Computed values

When Cu2InAlTe4 (copper indium aluminum telluride) [I-4, no. 82] is calculated with Boltzmann equation in r2SCAN, the relative coherence contribution to the lattice thermal conductivity at 300 K (BTE, r2SCAN) is 0.96 %, the ratio of κ_L in the most conductive direction to that in the least conductive at 300 K (Boltzmann transport, r²SCAN) is 1.07, the lowest principal lattice thermal conductivity at 300 K from the phonon Boltzmann equation with r2SCAN force constants is 7.12 W/(m K), the mean phonon Γ/ω at 300 K (r2SCAN BTE) is 1.24 % and the average lattice thermal conductivity at 300 K (r2SCAN) is 7.46 W/(m K).
When Al2WO6 (aluminum tungsten oxide) [P42/mnm, no. 136] is calculated with Boltzmann equation in r2SCAN, the relative coherence contribution to the lattice thermal conductivity at 300 K (BTE, r2SCAN) is 4.23 %, the ratio of κ_L in the most conductive direction to that in the least conductive at 300 K (Boltzmann transport, r²SCAN) is 1.18, the lattice thermal conductivity along the least conductive direction at 300 K (r2SCAN) is 12.3 W/(m K), the mean phonon Γ/ω at 300 K (r2SCAN BTE) is 1.47 % and the direction-averaged lattice contribution to the thermal conductivity at 300 K from Boltzmann transport theory at the r2SCAN level is 13.80 W/(m K).
When spinel CuInSnS4 [Imma, no. 74] is calculated with Boltzmann equation in r2SCAN, the relative coherence contribution to the lattice thermal conductivity at 300 K (BTE, r2SCAN) is 5.51 %, the ratio of κ_L in the most conductive direction to that in the least conductive at 300 K (Boltzmann transport, r²SCAN) is 1.34, the lowest principal lattice thermal conductivity at 300 K from the phonon Boltzmann equation with r2SCAN force constants is 3.27 W/(m K), the mean phonon Γ/ω at 300 K (r2SCAN BTE) is 2.68 % and the direction-averaged lattice contribution to the thermal conductivity at 300 K from Boltzmann transport theory at the r2SCAN level is 3.90 W/(m K).
When La2W3O12 (lanthanum(III) tungstate) [C2/c, no. 15] is calculated with Boltzmann equation in r2SCAN, the relative coherence contribution to the lattice thermal conductivity at 300 K (BTE, r2SCAN) is 21.41 % and the mean phonon Γ/ω at 300 K (r2SCAN BTE) is 2.90 %.
When Ag2CdGeTe4 [I-4, no. 82] is calculated with Boltzmann equation in r2SCAN+rVV10, the relative coherence contribution to the lattice thermal conductivity at 300 K (BTE, r2SCAN) is 11.76 %, the ratio of κ_L in the most conductive direction to that in the least conductive at 300 K (Boltzmann transport, r²SCAN) is 1.07, the lowest principal lattice thermal conductivity at 300 K from the phonon Boltzmann equation with r2SCAN force constants is 0.80 W/(m K), the mean phonon Γ/ω at 300 K (r2SCAN BTE) is 5.38 % and the direction-averaged lattice contribution to the thermal conductivity at 300 K from Boltzmann transport theory at the r2SCAN level is 0.83 W/(m K).
We ran Boltzmann equation in r2SCAN+rVV10 on Mg2Ga2S5 (magnesium gallium sulfide) [P-3m1, no. 164] and found that its relative coherence contribution to the lattice thermal conductivity at 300 K (BTE, r2SCAN) is 1.84 % and its average frequency-normalised phonon broadening at 300 K from r2SCAN including dispersion interactions is 1.4 %.
When La3Au3Sb4 [I-43d] is calculated with Boltzmann equation in r2SCAN+rVV10, the relative coherence contribution to the lattice thermal conductivity at 300 K (BTE, r2SCAN) is 8.80 %, the ratio of κ_L in the most conductive direction to that in the least conductive at 300 K (Boltzmann transport, r²SCAN) is 1.00, the lowest principal lattice thermal conductivity at 300 K from the phonon Boltzmann equation with r2SCAN force constants is 1.60 W/(m K), the mean phonon Γ/ω at 300 K (r2SCAN BTE) is 1.46 % and the direction-averaged lattice contribution to the thermal conductivity at 300 K from Boltzmann transport theory at the r2SCAN level is 1.60 W/(m K).
We ran Boltzmann equation in r2SCAN on TbPO4 [I41/amd] and found that its relative coherence contribution to the lattice thermal conductivity at 300 K (BTE, r2SCAN) is 1.00 %, its ratio of κ_L in the most conductive direction to that in the least conductive at 300 K (Boltzmann transport, r²SCAN) is 1.35, its lowest principal lattice thermal conductivity at 300 K from the phonon Boltzmann equation with r2SCAN force constants is 14.15 W/(m K), its mean phonon Γ/ω at 300 K (r2SCAN BTE) is 1.00 % and its average lattice thermal conductivity at 300 K (r2SCAN) is 15.8 W/(m K).
When chalcopyrite silver gallium disulfide is calculated with Boltzmann equation in r2SCAN, the relative coherence contribution to the lattice thermal conductivity at 300 K (BTE, r2SCAN) is 11.63 %, the ratio of κ_L in the most conductive direction to that in the least conductive at 300 K (Boltzmann transport, r²SCAN) is 1.16, the lowest principal lattice thermal conductivity at 300 K from the phonon Boltzmann equation with r2SCAN force constants is 0.94 W/(m K), the mean phonon Γ/ω at 300 K (r2SCAN BTE) is 3.57 % and the average lattice thermal conductivity at 300 K (r2SCAN) is 1.04 W/(m K). In the lab, it shows a thermal conductivity of 0.015 W/(cm K) (chalcopyrite).
We ran Boltzmann equation in r2SCAN on AlSiCN [P3m1] and found that its relative coherence contribution to the lattice thermal conductivity at 300 K (BTE, r2SCAN) is 0.02 %, its ratio of κ_L in the most conductive direction to that in the least conductive at 300 K (Boltzmann transport, r²SCAN) is 1.44, its lowest principal lattice thermal conductivity at 300 K from the phonon Boltzmann equation with r2SCAN force constants is 231.84 W/(m K), its mean phonon Γ/ω at 300 K (r2SCAN BTE) is 0.19 % and its average lattice thermal conductivity at 300 K (r2SCAN) is 300.2 W/(m K).
We ran Boltzmann equation in r2SCAN on Ca4Bi2O9 (calcium bismuth oxide) [P-3c1, no. 165] and found that its relative coherence contribution to the lattice thermal conductivity at 300 K (BTE, r2SCAN) is 6.70 %, its ratio of κ_L in the most conductive direction to that in the least conductive at 300 K (Boltzmann transport, r²SCAN) is 1.15, its lowest principal lattice thermal conductivity at 300 K from the phonon Boltzmann equation with r2SCAN force constants is 5.36 W/(m K), its mean phonon Γ/ω at 300 K (r2SCAN BTE) is 1.81 %, its direction-averaged lattice contribution to the thermal conductivity at 300 K from Boltzmann transport theory at the r2SCAN level is 5.90 W/(m K) and its mean phonon thermal conductivity κ_ph at 300 K and 20 nm grain size calculated with the r2SCAN functional is 1.99 W/(m K).
When wurtzite ZnTe [P63mc] is calculated with Boltzmann equation in r2SCAN, the relative coherence contribution to the lattice thermal conductivity at 300 K (BTE, r2SCAN) is 0.00 %, the ratio of κ_L in the most conductive direction to that in the least conductive at 300 K (Boltzmann transport, r²SCAN) is 1.03, the lowest principal lattice thermal conductivity at 300 K from the phonon Boltzmann equation with r2SCAN force constants is 15.67 W/(m K), the mean phonon Γ/ω at 300 K (r2SCAN BTE) is 1.00 % and the average lattice thermal conductivity at 300 K (r2SCAN) is 15.85 W/(m K). As measured, ZnTe (cubic, F-43m) has a thermal conductivity of 0.18 W/(cm K) (300 K).
When Cu2HgSiS4 [Pmn21, no. 31] is calculated with Boltzmann equation in r2SCAN, the relative coherence contribution to the lattice thermal conductivity at 300 K (BTE, r2SCAN) is 10.00 %, the mean phonon Γ/ω at 300 K (r2SCAN BTE) is 4.10 % and the direction-averaged lattice contribution to the thermal conductivity at 300 K from Boltzmann transport theory at the r2SCAN level is 1.45 W/(m K).
When ZnBe2Te3 (zinc beryllium telluride) [Cc, no. 9] is calculated with Boltzmann equation in r2SCAN, the relative coherence contribution to the lattice thermal conductivity at 300 K (BTE, r2SCAN) is 0.58 %, the ratio of κ_L in the most conductive direction to that in the least conductive at 300 K (Boltzmann transport, r²SCAN) is 1.16, the lowest principal lattice thermal conductivity at 300 K from the phonon Boltzmann equation with r2SCAN force constants is 16.06 W/(m K), the mean phonon Γ/ω at 300 K (r2SCAN BTE) is 0.53 % and the direction-averaged lattice contribution to the thermal conductivity at 300 K from Boltzmann transport theory at the r2SCAN level is 17.47 W/(m K).
When wolframite-type scandium orthoniobate [P2/c, no. 13] is calculated with Boltzmann equation in r2SCAN, the relative coherence contribution to the lattice thermal conductivity at 300 K (BTE, r2SCAN) is 6.06 %, the ratio of κ_L in the most conductive direction to that in the least conductive at 300 K (Boltzmann transport, r²SCAN) is 1.84, the lowest principal lattice thermal conductivity at 300 K from the phonon Boltzmann equation with r2SCAN force constants is 5.70 W/(m K), the mean phonon Γ/ω at 300 K (r2SCAN BTE) is 1.87 %, the direction-averaged lattice contribution to the thermal conductivity at 300 K from Boltzmann transport theory at the r2SCAN level is 8.31 W/(m K) and the mean phonon thermal conductivity κ_ph at 300 K and 20 nm grain size calculated with the r2SCAN functional is 4.25 W/(m K).
When Cu2HgSiTe3Se [Cm, no. 8] is calculated with Boltzmann equation in r2SCAN, the relative coherence contribution to the lattice thermal conductivity at 300 K (BTE, r2SCAN) is 5.13 %, the ratio of κ_L in the most conductive direction to that in the least conductive at 300 K (Boltzmann transport, r²SCAN) is 1.21, the lowest principal lattice thermal conductivity at 300 K from the phonon Boltzmann equation with r2SCAN force constants is 1.45 W/(m K), the mean phonon Γ/ω at 300 K (r2SCAN BTE) is 3.31 % and the direction-averaged lattice contribution to the thermal conductivity at 300 K from Boltzmann transport theory at the r2SCAN level is 1.65 W/(m K).
When AgCuZnSnSe4 [I-4] is calculated with Boltzmann equation in r2SCAN, the relative coherence contribution to the lattice thermal conductivity at 300 K (BTE, r2SCAN) is 4.97 %, the ratio of κ_L in the most conductive direction to that in the least conductive at 300 K (Boltzmann transport, r²SCAN) is 1.02, the lowest principal lattice thermal conductivity at 300 K from the phonon Boltzmann equation with r2SCAN force constants is 2.14 W/(m K), the mean phonon Γ/ω at 300 K (r2SCAN BTE) is 4.78 % and the average lattice thermal conductivity at 300 K (r2SCAN) is 2.2 W/(m K).
We ran Boltzmann equation in r2SCAN+rVV10 on stannite-type Cu2CdSiTe4 and found that its relative coherence contribution to the lattice thermal conductivity at 300 K (BTE, r2SCAN) is 2.00 %, its ratio of κ_L in the most conductive direction to that in the least conductive at 300 K (Boltzmann transport, r²SCAN) is 1.28, its lowest principal lattice thermal conductivity at 300 K from the phonon Boltzmann equation with r2SCAN force constants is 4.25 W/(m K), its mean phonon Γ/ω at 300 K (r2SCAN BTE) is 1.60 % and its direction-averaged lattice contribution to the thermal conductivity at 300 K from Boltzmann transport theory at the r2SCAN level is 5.04 W/(m K).
We ran Boltzmann equation in r2SCAN on cubic dimagnesium germanide and found that its relative coherence contribution to the lattice thermal conductivity at 300 K (BTE, r2SCAN) is 2.10 %, its ratio of κ_L in the most conductive direction to that in the least conductive at 300 K (Boltzmann transport, r²SCAN) is 1.00, its lowest principal lattice thermal conductivity at 300 K from the phonon Boltzmann equation with r2SCAN force constants is 10.15 W/(m K), its mean phonon Γ/ω at 300 K (r2SCAN BTE) is 1.13 %, its direction-averaged lattice contribution to the thermal conductivity at 300 K from Boltzmann transport theory at the r2SCAN level is 10.15 W/(m K) and its mean phonon thermal conductivity κ_ph at 300 K and 50 nm grain size calculated with the r2SCAN functional is 6.4 W/(m K). Measurements on it find a thermal conductivity of 9.3 W/(m K) (300 K).
When Li2B2S5 [Cmcm] is calculated with Boltzmann equation in r2SCAN, the relative coherence contribution to the lattice thermal conductivity at 300 K (BTE, r2SCAN) is 9.00 %, the ratio of κ_L in the most conductive direction to that in the least conductive at 300 K (Boltzmann transport, r²SCAN) is 1.47, the lowest principal lattice thermal conductivity at 300 K from the phonon Boltzmann equation with r2SCAN force constants is 1.75 W/(m K), the mean phonon Γ/ω at 300 K (r2SCAN BTE) is 3.10 % and the average lattice thermal conductivity at 300 K (r2SCAN) is 2.28 W/(m K).
When Na3AlAs2 [Ibam] is calculated with Boltzmann equation in r2SCAN, the relative coherence contribution to the lattice thermal conductivity at 300 K (BTE, r2SCAN) is 16.00 %, the ratio of κ_L in the most conductive direction to that in the least conductive at 300 K (Boltzmann transport, r²SCAN) is 1.42, the lowest principal lattice thermal conductivity at 300 K from the phonon Boltzmann equation with r2SCAN force constants is 1.16 W/(m K), the mean phonon Γ/ω at 300 K (r2SCAN BTE) is 4.80 % and the average lattice thermal conductivity at 300 K (r2SCAN) is 1.34 W/(m K).
When Lu2UO6 [Immm] is calculated with Boltzmann equation in r2SCAN, the relative coherence contribution to the lattice thermal conductivity at 300 K (BTE, r2SCAN) is 9.00 %, the ratio of κ_L in the most conductive direction to that in the least conductive at 300 K (Boltzmann transport, r²SCAN) is 1.04, the lattice thermal conductivity along the least conductive direction at 300 K (r2SCAN) is 8.13 W/(m K), the mean phonon Γ/ω at 300 K (r2SCAN BTE) is 3.10 % and the direction-averaged lattice contribution to the thermal conductivity at 300 K from Boltzmann transport theory at the r2SCAN level is 8.25 W/(m K).
We ran Boltzmann equation in r2SCAN on orthorhombic lanthanum disulphide and found that its relative coherence contribution to the lattice thermal conductivity at 300 K (BTE, r2SCAN) is 7.09 %, its ratio of κ_L in the most conductive direction to that in the least conductive at 300 K (Boltzmann transport, r²SCAN) is 1.35, its lattice thermal conductivity along the least conductive direction at 300 K (r2SCAN) is 2.33 W/(m K), its mean phonon Γ/ω at 300 K (r2SCAN BTE) is 1.69 % and its direction-averaged lattice contribution to the thermal conductivity at 300 K from Boltzmann transport theory at the r2SCAN level is 2.84 W/(m K).
We ran Boltzmann equation in r2SCAN on Ru2Ge3 (ruthenium germanide) [Pbcn, no. 60] and found that its relative coherence contribution to the lattice thermal conductivity at 300 K (BTE, r2SCAN) is 20.57 %, its ratio of κ_L in the most conductive direction to that in the least conductive at 300 K (Boltzmann transport, r²SCAN) is 1.39, its lowest principal lattice thermal conductivity at 300 K from the phonon Boltzmann equation with r2SCAN force constants is 2.30 W/(m K), its mean phonon Γ/ω at 300 K (r2SCAN BTE) is 1.58 % and its average lattice thermal conductivity at 300 K (r2SCAN) is 2.69 W/(m K).